DFT results

Task: estimate the PBEsol result for a (100)-oriented ordered MgSn0.5Si0.5N2 surface (space group I-4) (thickness t = 4.7 Å).
Answer: EA 3.59 eV

Q: What does PET-OMAD-S (machine-learned potential) give for a sheet of InBiBr6?
A: The maximum zone-centre phonon frequency ω_max of the modelled cell is 198.5 cm^-1.

Task: estimate the PBE result for the (010) surface of Ta3CN2 (space group Ama2) (4.5 Å film) (remark: doubtful: it includes the strain energy of another functional's geometry).
Answer: surface energy σ 3.55 J m⁻²

Task: estimate the LDA result for ordered In0.4Ga0.4Al0.2P0.4As0.6 (space group Cm).
Answer: hole conductivity effective mass (directional harmonic mean) 0.111 m0

Q: What does PBE+D3(BJ) give for a sheet of Bi3SbSeTe5 (space group Cm) (2 monolayers)?
A: The energy of cleavage is 0.43 J m⁻².

Task: estimate the PBEsol result for a (100)-oriented TaWN2 surface (space group Imm2) (thickness t = 4.4 Å) (remark: doubtful: it includes the strain energy of another functional's geometry).
Answer: surface energy σ 2.95 J m⁻²

Q: What does PBE give for C54 TiSi2 (space group Fddd)?
A: The E_f is -0.56 eV/atom.
When it is measured, the formation enthalpy is -42.9 kcal/mol (298 K).

Q: What does HSE06@PBE give for ilmenite-type ZnSnO3 (space group R-3)?
A: The computed lowest direct bandgap is 3.120 eV.
Measurements on it find an optical gap of 3.7 eV (at an unstated temperature, by optical absorption).

Q: What does PET-OMAD-S (machine-learned potential) give for Y2GaAlN4 (space group Cm)?
A: The volume per atom is 14.4 Å^3/atom.

Q: What does HSE06@PBE give for a (110)-oriented zinc-blende CdTe surface (thickness t = 4.7 Å)?
A: The ionization potential (IP) is 5.84 eV.
As measured, it has an ionisation energy of 5.78 eV ((110) face).

Q: What does PBE give for H_i[0] in SiO2 (space group P1) (calculated in a cell of 24 atoms)?
A: The maximum change in position of a host atom is 0.003 Å.

Q: What does r²SCAN give for Bi substituting for Se (next to 3 Mo) in TaMoS2Se2 (space group P3m1) (1 in 8)?
A: The average DOS within approximately ±0.4 eV of the Fermi level is 0.497 states/eV per atom.